DFT results

| compound | space group | system | theory | remark | result | lab value |
|---|---|---|---|---|---|---|
| CdCu2Ge3S8 | #5 | (111) facet | r²SCAN | may be polar | specific surface energy 0.39 J/m^2 | - |
| Pt7HgBa16O24 | #65 | - | HSE | - | cell volume per atom 17.7 Å^3/atom | - |
| TiTaS4 | Pmc21 | - | rev-vdW-DF2 | - | magnetization M 0.00 μB/atom | - |
| Ag9Ru15Zr10Sc10Si | #79 | - | r²SCAN | - | cell volume per atom 17.4 Å^3/atom | - |
| WPd2Ag | P63/mmc | - | r²SCAN | - | cell volume per atom 15.7 Å^3/atom | - |
| B1 hafnium carbide | - | dilute limit of Cu doping | r²SCAN | - | Cu solution enthalpy 2.15 eV; Cu dissolution enthalpy under solute-saturated conditions 2.20 eV; Cu-induced volume change per dopant atom 9.6 Å³; solution enthalpy difference (at saturation minus from the element) 0.05 eV | - |
| tantalum hemicarbide | #166 | - | r²SCAN | - | cell volume per atom 13.8 Å^3/atom | Ta2C (P-3m1): volume = 13.77 Å³/atom (293 K, diffraction) |
| Y4SiTe3 | #13 | - | r²SCAN | - | heat of formation -1.48 eV per atom | - |
| HgCuW4Ta4 | #12 | - | r²SCAN | - | mass density 16.93 g/cm³; decomposition energy (negative if stable) 96 meV/atom; cohesive energy 6.80 eV per atom; DOS at EF 0.60 per eV per atom | - |
| lanthanum monoxide | #129 | - | r²SCAN | the magnetic order is undecided | maximum on-site magnetic moment 0.11 μ_B; saturation magnetization 0.03 T; magnitude of the spin polarization at the Fermi level 1 % | - |
| YInSe2 | R-3m | - | r²SCAN | - | mass density 5.25 g/cm³; decomposition energy (negative if stable) 37 meV/atom; cohesive energy 4.40 eV per atom | - |
| NiCuO2 | #12 | - | r2SCAN+U+rVV10 | - | magnetization M 0.00 μB/atom | - |